First-principles data

Crystal  Space group  Theory  Result  measured
RbNa2AgS2 (rubidium sodium silver sulfide)  Pnnm  r²SCAN  crystallographic density D_x 2.975 g/cm³; mean nearest-neighbour (NN) spacing 2.643 Å; unit-cell parameter a 7.073 Å; b 9.847 Å; cell parameter along the c axis 4.864 Å; mean S–neighbor distance (4 nearest neighbors) 2.618 Å  -
Co2ZnPb  Immm  r²SCAN  crystallographic density D_x 11.49 g/cm³; mean nearest-neighbour (NN) spacing 2.635 Å; mean Pb–neighbor distance (8 nearest neighbors) 2.636 Å  -
MnP-type IrSi  Pnma  PBEsol  crystallographic density D_x 13.03 g/cm³; mean nearest-neighbour (NN) spacing 2.411 Å; unit-cell parameter a 5.532 Å; b 3.243 Å; cell parameter along the c axis 6.261 Å; Ir-site bond length averaged over the 10 nearest neighbours 2.649 Å  density = 13.1 g/cm³, a = 5.558, b = 3.211, c = 6.273 Å (diffraction, on the paper's own axes)
Cs2Sn2Br2Cl3I  Amm2  HSE06  crystallographic density D_x 3.741 g/cm³; mean nearest-neighbour (NN) spacing 2.939 Å; unit-cell parameter a 5.928 Å; b 11.80 Å; cell parameter along the c axis 11.37 Å; average distance from Cl to the nearest atom 2.617 Å  -
CuInSnTe4  I-4  HSE06  crystallographic density D_x 5.672 g/cm³; mean nearest-neighbour (NN) spacing 2.667 Å; unit-cell parameter a 6.229 Å; cell parameter along the c axis 12.18 Å; In-site bond length averaged over the 4 nearest neighbours 2.811 Å  -
CaSiAs2  I-42d  r²SCAN  crystallographic density D_x 3.748 g/cm³; mean nearest-neighbour (NN) spacing 2.494 Å; unit-cell parameter a 6.818 Å; cell parameter along the c axis 8.309 Å; Ca-site bond length averaged over the 4 nearest neighbours 2.967 Å  -
Ga5P3As2  Imm2  r²SCAN  crystallographic density D_x 4.630 g/cm³; mean nearest-neighbour (NN) spacing 2.376 Å; unit-cell parameter a 3.921 Å; b 19.58 Å; cell parameter along the c axis 5.525 Å; Ga-site bond length averaged over the 4 nearest neighbours 2.398 Å  -
LaScSbTe  R3m  r²SCAN  crystallographic density D_x 6.005 g/cm³; mean nearest-neighbour (NN) spacing 3.027 Å; unit-cell parameter a 4.383 Å; cell parameter along the c axis 21.61 Å; Sc-site bond length averaged over the 6 nearest neighbours 2.990 Å  -
Mg2ScZn6 intermetallic  P6/mmm  r²SCAN  crystallographic density D_x 5.373 g/cm³; mean nearest-neighbour (NN) spacing 2.652 Å; unit-cell parameter a 7.547 Å; cell parameter along the c axis 3.044 Å; Sc-site bond length averaged over the 14 nearest neighbours 2.958 Å  -
H2AlCoO4  Cm  r²SCAN+rVV10  crystallographic density D_x 4.003 g/cm³; mean nearest-neighbour (NN) spacing 1.445 Å; unit-cell parameter a 11.83 Å; b 2.837 Å; cell parameter along the c axis 3.755 Å; β angle of the conventional unit cell 90.34 °  -
Ag2InGaSSe3  P1  HSE06  crystallographic density D_x 5.391 g/cm³; mean nearest-neighbour (NN) spacing 2.437 Å; unit-cell parameter a 5.996 Å; b 6.064 Å; cell parameter along the c axis 7.063 Å; mean In–neighbor distance (4 nearest neighbors) 2.572 Å  -
BaPdBi2O6 (barium palladium bismuth oxide)  R3  r²SCAN  crystallographic density D_x 7.617 g/cm³; mean nearest-neighbour (NN) spacing 2.113 Å; unit-cell parameter a 5.787 Å; cell parameter along the c axis 17.09 Å; Ba-site bond length averaged over the 6 nearest neighbours 2.762 Å  -
HgTe (mercury telluride)  P42/mnm  PBEsol  crystallographic density D_x 7.440 g/cm³; mean nearest-neighbour (NN) spacing 2.793 Å; unit-cell parameter a 7.978 Å; cell parameter along the c axis 4.603 Å; mean Hg–neighbor distance (4 nearest neighbors) 2.832 Å  HgTe (coloradoite, F-43m): density = 8.07 g/cm³ (natural mineral)
RbCdIrBrCl5  P1  HSE06  crystallographic density D_x 3.846 g/cm³; mean nearest-neighbour (NN) spacing 2.503 Å; unit-cell parameter a 6.559 Å; b 6.646 Å; cell parameter along the c axis 7.374 Å; mean Cl–neighbor distance (2 nearest neighbors) 2.502 Å  -
MgCd5S6 (magnesium cadmium sulfide)  P3m1  r²SCAN  crystallographic density D_x 4.319 g/cm³; mean nearest-neighbour (NN) spacing 2.520 Å; unit-cell parameter a 4.141 Å; cell parameter along the c axis 20.16 Å; S-site bond length averaged over the 4 nearest neighbours 2.531 Å  -
CuAlTe2  P-4m2  r²SCAN  crystallographic density D_x 5.245 g/cm³; mean nearest-neighbour (NN) spacing 2.591 Å; unit-cell parameter a 4.247 Å; cell parameter along the c axis 6.068 Å; Te-site bond length averaged over the 4 nearest neighbours 2.610 Å  CuAlTe2 (chalcopyrite, I-42d): density = 5.5 g/cm³
MoIr intermetallic  Amm2  r²SCAN  crystallographic density D_x 16.12 g/cm³; mean nearest-neighbour (NN) spacing 2.701 Å; unit-cell parameter a 3.895 Å; b 7.763 Å; cell parameter along the c axis 7.852 Å; Ir-site bond length averaged over the 12 nearest neighbours 2.758 Å  -
TaCoSi (tantalum cobalt silicide)  F-43m  r²SCAN  crystallographic density D_x 10.18 g/cm³; mean nearest-neighbour (NN) spacing 2.421 Å; unit-cell parameter a 5.592 Å; Ta-site bond length averaged over the 4 nearest neighbours 2.421 Å  -
Hg4Se3Te  R3m  r²SCAN  crystallographic density D_x 7.813 g/cm³; mean nearest-neighbour (NN) spacing 2.693 Å; unit-cell parameter a 4.443 Å; cell parameter along the c axis 43.52 Å; Hg-site bond length averaged over the 4 nearest neighbours 2.722 Å  -
NbWS2Te2  P-6m2  r²SCAN+rVV10  crystallographic density D_x 7.382 g/cm³; mean nearest-neighbour (NN) spacing 2.605 Å; unit-cell parameter a 3.427 Å; cell parameter along the c axis 13.18 Å; Nb-site bond length averaged over the 6 nearest neighbours 2.499 Å  -
Y2ScCu intermetallic  P4mm  r²SCAN  crystallographic density D_x 4.755 g/cm³; mean nearest-neighbour (NN) spacing 2.990 Å; unit-cell parameter a 3.378 Å; cell parameter along the c axis 8.763 Å; Cu-site bond length averaged over the 12 nearest neighbours 3.066 Å  -
BaCdF4  Cmc21  r²SCAN  crystallographic density D_x 5.269 g/cm³; mean nearest-neighbour (NN) spacing 2.268 Å; unit-cell parameter a 4.391 Å; b 15.93 Å; cell parameter along the c axis 5.871 Å; Cd-site bond length averaged over the 6 nearest neighbours 2.223 Å  -
Li5InO4 (lithium indium oxide)  C2/m  r²SCAN  crystallographic density D_x 3.346 g/cm³; mean nearest-neighbour (NN) spacing 1.961 Å; unit-cell parameter a 4.679 Å; b 9.900 Å; cell parameter along the c axis 4.647 Å; β angle of the conventional unit cell 100.1 °  -
Ag2InAlS2Se2  C2  HSE06  crystallographic density D_x 4.870 g/cm³; mean nearest-neighbour (NN) spacing 2.407 Å; unit-cell parameter a 8.405 Å; b 11.14 Å; cell parameter along the c axis 5.889 Å; β angle of the conventional unit cell 134.2 °  -
MoAu2Cu intermetallic  P4mm  r²SCAN  crystallographic density D_x 14.86 g/cm³; mean nearest-neighbour (NN) spacing 2.703 Å; unit-cell parameter a 2.775 Å; cell parameter along the c axis 8.031 Å; Mo-site bond length averaged over the 12 nearest neighbours 2.769 Å  -
AgRhCuSi (silver rhodium copper silicide)  F-43m  r²SCAN  crystallographic density D_x 9.302 g/cm³; mean nearest-neighbour (NN) spacing 2.598 Å; unit-cell parameter a 5.999 Å; Ag-site bond length averaged over the 8 nearest neighbours 2.598 Å  -
TiZrSSe3  P3m1  r²SCAN+D3(BJ)  crystallographic density D_x 4.885 g/cm³; mean nearest-neighbour (NN) spacing 2.597 Å; unit-cell parameter a 3.558 Å; cell parameter along the c axis 12.65 Å; Zr-site bond length averaged over the 6 nearest neighbours 2.672 Å  -
SrScPt2Ga4 intermetallic  Amm2  r²SCAN  crystallographic density D_x 8.930 g/cm³; mean nearest-neighbour (NN) spacing 2.667 Å; unit-cell parameter a 6.800 Å; b 4.311 Å; cell parameter along the c axis 10.17 Å; Sc-site bond length averaged over the 13 nearest neighbours 3.129 Å  -
YSc4GaN6 (yttrium scandium gallium nitride)  Pmmm  HSE06  crystallographic density D_x 5.049 g/cm³; mean nearest-neighbour (NN) spacing 2.221 Å; unit-cell parameter a 3.189 Å; b 4.563 Å; cell parameter along the c axis 9.549 Å; Ga-site bond length averaged over the 6 nearest neighbours 2.223 Å  -
TiHf2NbC2 (titanium hafnium niobium carbide)  Pm  r²SCAN  crystallographic density D_x 9.614 g/cm³; mean nearest-neighbour (NN) spacing 2.166 Å; unit-cell parameter a 5.233 Å; b 3.235 Å; cell parameter along the c axis 5.464 Å; β angle of the conventional unit cell 103.0 °  -
Ga2Al3As5 (gallium aluminum arsenide)  R3m  r²SCAN  crystallographic density D_x 4.327 g/cm³; mean nearest-neighbour (NN) spacing 2.455 Å; unit-cell parameter a 4.013 Å; cell parameter along the c axis 49.12 Å; As-site bond length averaged over the 4 nearest neighbours 2.457 Å  -
HgGa4As4S  R3m  r²SCAN  crystallographic density D_x 5.784 g/cm³; mean nearest-neighbour (NN) spacing 2.431 Å; unit-cell parameter a 4.024 Å; cell parameter along the c axis 49.82 Å; Hg-site bond length averaged over the 4 nearest neighbours 2.597 Å  -